Calculated properties

Crystal; Space group; Case; Functional; Remark; Result; measured
rhombohedral SbI3; R-3; -; SevenNet-0+D3(BJ) (machine-learned potential); -; energy of formation -0.70 eV per atom; formation enthalpy -23 kcal/mol (BiI3 type, 298 K)
tetragonal ordered Mg0.5Zn0.5O (110); No. 123; 8.4 Å thick film; HSE06@PBE; -; calculated band gap 3.15 eV; Mg0.5Zn0.5O (alloy, P63mc): band gap 4.5 eV (film)
MgNi2Ga; Fm-3m; (110) surface, 6.2 Å film; DFT-PBEsol; -; surface energy 1.40 J/m²; -
monoclinic PtSSe5Sn2; No. 8; 2D slab, 2-layer stack; DFT-r2SCAN; doubtful; hole mass (harmonic mean over directions) 1.574 m_e; -
trigonal Hg7KRb; No. 156; -; MACE-MPA-0 (machine-learned potential); -; energy of formation -0.22 eV per atom; -
L10 AuPd (110); -; 8.0 Å thick film; DFT (LDA); -; surface energy 1.98 J/m²; -
rutile O2Ti (001); No. 136; 8.8 Å thick film; DFT-PBEsol; -; ionization potential 6.33 eV; ionisation energy 7.36 eV (single crystal, (001) face, photoelectron spectroscopy)
rhombohedral Li2O6WZr; No. 146; -; DFT-PBE; -; "lattice constant a 5.223 Å; lattice constant c 14.03 Å"; -
Si2GeO6; C222; -; SevenNet-l3i5+D3(BJ) (machine-learned potential); doubtful: the cell and its end members may not have kept one structure; energy of mixing from SiO2 and GeO2 in the P6222 structure 4.520 meV/atom; -
SnSSe; Cm; Br substituting for Se (site 4 of 4), 1 in 8; PBEsol+D3; doubtful: it includes the strain energy of another functional's geometry; substitution energy -0.65 eV; -
trigonal GaIn2P3 (11-20); No. 156; 8.1 Å thick film; DFT (LDA); -; ionization potential 5.46 eV; -
Zr2Fe; I4/mcm; (101) surface, 10.4 Å film; DFT (LDA); -; work function 4.01 eV; -
Sn4GeC3; P-43m; -; DFT-PBEsol; -; volume 18.7 Å³ per atom; -
monoclinic Cd6SSe4Te; No. 8; -; DFT-PBE; -; "hole mass (harmonic mean over directions) 0.185 m_e; energy of mixing from Cd3SSe2 and Cd3TeSe2 in the Cmc21 structure 2.812 meV/atom"; -
In2AsP; P3m1; (11-20) surface, 6.3 Å film; PBE0@PBE; -; calculated smallest direct gap 2.550 eV; -
monoclinic GaN7Sc5Y; No. 8; -; DFT-PBE; -; "calculated widest gap near the Fermi level 0.320 eV; calculated gap between filled and empty levels 0.320 eV"; -